First-principles data

Task: estimate the optB88-vdW result for trigonal CuNiIr (P3m1).
Answer: cell volume per atom 13 Å^3/atom

Task: estimate the r2SCAN result for HgSn4SeTe4 (I4mm).
Answer: cell volume per atom 31 Å^3/atom

Q: What does PET-OMAD-S (machine-learned potential) give for hexagonal ordered Sn₀.₅Ge₀.₅ (P6₃mc) (+0.5% [0001] uniaxial strain)?
A: The cell volume per atom is 29 Å^3/atom.

Task: estimate the LDA result for monoclinic TaCa₂N₃ (C2/c).
Answer: cell volume per atom 15 Å^3/atom

Q: What does SCAN+rVV10 give for BaPtAu4 (Cmmm) (at 4 GPa)?
A: The cell volume per atom is 20 Å^3/atom.

Task: estimate the PBEsol result for DyIrSi3 (I4mm) (+1% uniaxial strain along [100]).
Answer: cell volume per atom 17 Å^3/atom

Task: estimate the LDA result for trigonal Pb₃S₂Se (P-3m1).
Answer: cell volume per atom 26 Å^3/atom

Q: What does PBEsol give for tetragonal GaFeMn (I4mm)?
A: The cell volume per atom is 12 Å^3/atom.

Q: What does HISS+SOC give for Cu3Au-type SnPt₃ (-0.5% biaxial strain parallel to (111))?
A: The cell volume per atom is 16 Å^3/atom.
Measurements on unstrained SnPt3 (Pm-3m) find a volume of 16.00 Å³/atom (diffraction).

Task: estimate the r²SCANh result for tetragonal ordered HgSn₀.₅Si₀.₅P₂ (I-4).
Answer: cell volume per atom 23 Å^3/atom

Q: What does r²SCAN+D3(BJ) give for rhombohedral Zn₃Cd₄S₅Te₂ (R3m) (pressurized to 3 GPa)?
A: The cell volume per atom is 24 Å^3/atom.

Q: What does HSE06 give for tetragonal Na₂AsF₅ (I4mm)?
A: The cell volume per atom is 14 Å^3/atom.

Task: estimate the PBEsol result for tetragonal AlGaPbTe₄ (P4/nbm).
Answer: cell volume per atom 31 Å^3/atom

Q: What does PET-OMAD-S (machine-learned potential) give for SiSe2 (I-42d)?
A: The cell volume per atom is 25 Å^3/atom.
Experiment gives SiSe2 (Ibam) a volume of 28.28 Å³/atom (diffraction).

Q: What does r2SCAN give for orthorhombic ordered CaRu₂GeAs₀.₅P₀.₅ (Amm2)?
A: The cell volume per atom is 17 Å^3/atom.

Task: estimate the r2SCAN result for Ba2Zn4Bi3P (C222) (-1.5% biaxial strain in the (001) plane).
Answer: cell volume per atom 26 Å^3/atom